First-principles data

| Formula | Symmetry | Method | Remark | Result | experiment |
|---|---|---|---|---|---|
| KLaTi2O6 | R3 | HSE06 | - | calculated minimum vertical gap between the valence and conduction bands 3.83 eV | - |
| YCd2AuSe4 | P-3m1 | r²SCAN | - | density 5.78 g/cm3; decomposition energy ΔEd (compound minus competing phases) 32 meV per atom; E_coh per atom 3.53 eV atom⁻¹ | - |
| cesium zinc antimonide (CsZnSb₂) | P2₁/c | HSE06 | - | calculated minimum vertical gap between the valence and conduction bands 0.70 eV | - |
| lithium bismuth selenide (Li₅BiSe₄) | Immm | r²SCAN+rVV10 | - | total magnetic moment per atom 0.00 μB per atom | - |
| Na4InBr5 | I4/mmm | HSE06 | - | calculated E_gap 1.72 eV | - |
| AlGeSe | R3̄m | r²SCAN+rVV10 | - | calculated E_gap 1.08 eV | - |
| indium niobium oxide (In₄Nb₂O₇) | P3̄m1 | r²SCAN | - | heat of formation -1.89 eV atom⁻¹ | - |
| Y-Mg-Al compound YMgAl | F4̄3m | PBEsol | - | average volume per atom 26.1 Å³/atom | - |
| rhenium aluminum silicide (ReAlSi) | P4/mmm | PBE | - | average volume per atom 13.7 Å³/atom | - |
| Sc-Pt-Ga compound Sc₂PtGa₃ | P3m1 | PBEsol, Reuss's bound at 300 K | - | BR (300 K, PBEsol) 85 GPa | - |
| Ta-Mo-Tc compound Ta₂MoTc | Fm3̄m | PBE | - | calculated E_gap 0.00 eV | - |
| Na9Ga25N25 | P3m1 | r²SCAN | - | density 4.65 g/cm3; decomposition energy ΔEd (compound minus competing phases) 38 meV per atom; E_coh per atom 3.91 eV atom⁻¹; Fermi-level density of states 0.07 per eV per atom | - |
| Ti₄CaCN₄ | R3̄m | linear response in PBEsol | - | electron-phonon coupling constant λ 0.51 | - |
| CsCl-type BiTh | - | PBEsol | - | total magnetic moment per atom 0.00 μB per atom | - |
| lutetium silver gold oxide (Lu₃Ag₂AuO₆) | C2/m | HSE06 | - | calculated E_gap 3.62 eV | - |
| holmium nickel beryllium boride (Ho₂Ni₂BeB₆) | Cmmm | r²SCAN | 4f moments left out | total magnetic moment per atom 0.00 μB per atom | - |
| Zr-Re compound ZrRe₂ | P6₃/mmc | r²SCAN | - | spectral width of the hyperbolic region 0.00 eV; CIELAB chroma 6; lightness L* 83; a* (+ red, − green) 2; b* 6; lowest plasma energy ħω_p over all polarisations 4.05 eV | - |
| SbI₃Cl₈ | P1̄ | r²SCAN+rVV10 | - | electron density-of-states effective mass 3.65 m0; minimum directional electron effective mass 2.12 m0; maximum directional electron effective mass 4.84 m0; vertical energy gap from the conduction band edge to the next band up 0.70 eV; valence-band DOS effective mass 5.30 m0; mh* along the lightest direction 1.73 m0 | - |
| tin iodide (SnI₂) | C2/m | r²SCAN+rVV10 | - | average electron effective mass 0.42 m0 | - |
| sodium lithium zinc sulfide (NaLiZnS₂) | Amm2 | r²SCAN | - | calculated E_gap 2.90 eV | NaLiZnS2 (alloy, P-3m1): band gap = 3.41 eV (UV-Vis transmission) |
| CaInAlS4 | I-4 | r²SCAN | - | G 13.8 GPa; modulus of elasticity in tension 35.8 GPa | - |
| Hf-Nb-Ag compound Hf₂Nb₅Ag | P4/mmm | linear response in PBEsol | - | electron-phonon coupling constant λ 0.86 | - |
| thallium bismuth sulfide (TlBiS₂) | P6̄m2 | optB86b-vdW | - | average volume per atom 27.1 Å³/atom | TlBiS2 (R-3m): volume = 26.59 Å³/atom (295 K, diffraction) |
| Er4Al2O9 | P21/c | r²SCAN | 4f levels left out | calculated E_gap 4.92 eV | - |
| OsSi₄P₄ | P1 | r²SCAN | - | static εr 16.2 | - |
| lithium gold sulfide (Li₃AuS₂) | R3̄c | r²SCAN+rVV10 | - | calculated minimum vertical gap between the valence and conduction bands 3.08 eV | - |
| scandium zirconium indium nitride (Sc₅Zr₃In₄N₄) | P3m1 | PBEsol | - | lowest plasma frequency ωp along any direction 0.58 eV; maximum directional plasma frequency ωp,max 4.47 eV; RMS Fermi velocity vF,rms 4.93 10⁵ m/s; product of bulk resistivity and electron mean free path 19.5 10⁻¹⁶ Ω m²; ρ × λ (best axis) 13.1 10⁻¹⁶ Ω m²; resistivity–mean free path product along the least favorable axis 604.4 10⁻¹⁶ Ω m² | - |
| strontium aluminum silicide (Sr₃Al₂Si₂) | Immm | r²SCAN | - | electrical resistivity at 300 K 56.4 μΩ·cm | - |
| CsRhGe | P4/nmm | r²SCAN+rVV10 | - | average volume per atom 26.9 Å³/atom | - |
| rubidium sodium lutetium fluoride (Rb₅Na₇Lu₄F₂₄) | P2 | r²SCAN | - | static εr 7.8 | - |
| trigonal Mg₃Sb₂ | - | r²SCAN+rVV10 | - | heat of formation -0.49 eV atom⁻¹ | formation enthalpy = -71.7 kcal/mol (298 K) |
| NbTiCN | R3m | r²SCAN | - | total magnetic moment per atom 0.00 μB per atom | - |